DFT results

1. Mn5HgS2Te4 in No. 156, lattice parameters set to Cd5HgS2Te4 values: HISS highest spin magnetic moment among all atomic sites 4.765 μB
2. NaGdSe2 in R-3m, -2.4% biaxial strain in the (0001) plane, other dimensions held: PBEsol0 highest spin magnetic moment among all atomic sites 7.027 μB, strain-induced change in total energy 11.48 meV/atom, direction-averaged in-plane stress σ_ip (positive for tension) -3.162 GPa
3. MnPd2O6 in No. 162: LDA (VWN) highest spin magnetic moment among all atomic sites 2.547 μB
4. CuSiO3 (copper metasilicate) in No. 51: r²SCAN+rVV10 (remark: not the ground state) highest spin magnetic moment among all atomic sites 0.695 μB
5. stannite-type CuMn2InSe4 in No. 121: r²SCAN+rVV10 highest spin magnetic moment among all atomic sites 4.330 μB
6. Sr2MnO2Cl2 in No. 139, under uniaxial strain of -0.8% in the [001] direction: r2SCAN highest spin magnetic moment among all atomic sites 4.238 μB, strain-induced change in total energy 0.279 meV/atom, uniaxial tensile stress (negative in compression) -0.628 GPa
7. ordered CuSn0.5Si0.5O3 in No. 25, lattice parameters set to Cu2SnGeO6 values: HSE06+D3(BJ) highest spin magnetic moment among all atomic sites 0.774 μB
8. Ba2LaRuO6 in No. 148, under uniaxial strain of -1% in the [11-20] direction: r2SCAN (remark: not the ground state) highest spin magnetic moment among all atomic sites 1.819 μB, strain-induced change in total energy -0.047 meV/atom, uniaxial tensile stress (negative in compression) -0.144 GPa; vs expt.: unstrained Ba2LaRuO6 (P-1): ordered moment = 1.96 μB (powder, for Ru, neutron diffraction)
9. CoO (cobalt(II) oxide) in No. 160: HISS highest spin magnetic moment among all atomic sites 2.582 μB; vs expt.: CoO (NaCl type, Fm-3m): ordered moment = 3.8 μB (for Co, extrapolated to 0 K)
10. CaMo2O4 in No. 141: SOGGA11 highest spin magnetic moment among all atomic sites 1.214 μB
11. GeCu2O4 in No. 15, ε = +2.4% along [100], all other strain components zero: r²SCAN+D3(BJ) highest spin magnetic moment among all atomic sites 0.683 μB; vs expt.: unstrained GeCu2O4 (I41/amd): ordered moment = 0.89 μB (for Cu, 2 K, neutron powder diffraction)
12. MnZnSe2 in No. 115: HSEsol (remark: not the ground state) highest spin magnetic moment among all atomic sites 4.518 μB
13. VFeF6 in No. 148: optB88-vdW+U+SOC highest spin magnetic moment among all atomic sites 4.365 μB, highest atom-resolved orbital moment m_L in absolute value 0.056 μB
14. MgMnC2O6 in No. 148, -1% (10-10) biaxial strain: r²SCAN+rVV10 highest spin magnetic moment among all atomic sites 4.450 μB
15. Ba2SrMn2O8 in No. 166, +1.5% biaxial (0001) strain at constant perpendicular cell length: r2SCAN highest spin magnetic moment among all atomic sites 1.543 μB, strain-induced change in total energy 3.543 meV/atom, direction-averaged in-plane stress σ_ip (positive for tension) 2.426 GPa
16. Cu2Ge3O8 in No. 12: PBEsol+U (remark: not the ground state) highest spin magnetic moment among all atomic sites 0.687 μB